With PET-OMat-S (machine-learned potential), we obtain for a phosphorus atom occupying a carbon lattice site (P_C) in MgC2 [I4/mmm, no. 139] (1 in 16) a substitution energy of 1.3 eV. With PBE+D3, we obtain for CdZnTeSe [Pmm2] (remark: doubtful: it includes the strain energy of another functional's geometry) an energy of mixing from CdZnTe2 and CdZnSe2 in the P-4m2 structure of 18.07 meV/atom. With DFT (PBEsol), we obtain for a (100)-oriented OsS2 surface [Pnnm, no. 58] (9.0 Å film) a work function of 5.0 eV. With PBE+D3(BJ), we obtain for an antimony atom occupying a selenium lattice site (Sb_Se) in ordered WS1.5Se0.5 [P-3m1, no. 164] (1 in 6) a substitution energy of 2.2 eV. Calculations on a (110)-oriented TiMoRe2 surface [Fm-3m, no. 225] (6.6 Å film) with r2SCAN+SOC yield a work function of 4.8 eV. With DFT (PBEsol), we obtain for ilmenite-type MnGeO3 [R-3] a largest spin moment on one atom of 4.377 μB. In experiments on it, the ordered moment is 4.6 μB (for Mn, 4.2 K, time-of-flight neutron powder diffraction). Calculations on a neutral Mn vacancy in MnSe [P-3m1] (36-atom cell) with DFT (PBEsol) yield a mean outward shift of the defect site's first shell of neighbours of 0.018 Å and a largest shift of a host atom of 0.091 Å. Calculations on a (10-10)-oriented SmTe surface [P6_3/mmc, no. 194] (7.6 Å film) with DFT (LDA) yield a mean distance to the nearest neighbour of 3.109 Å, a distance between the film's outermost nuclei of 6.169 Å and a shortest distance between two atoms of 3.093 Å.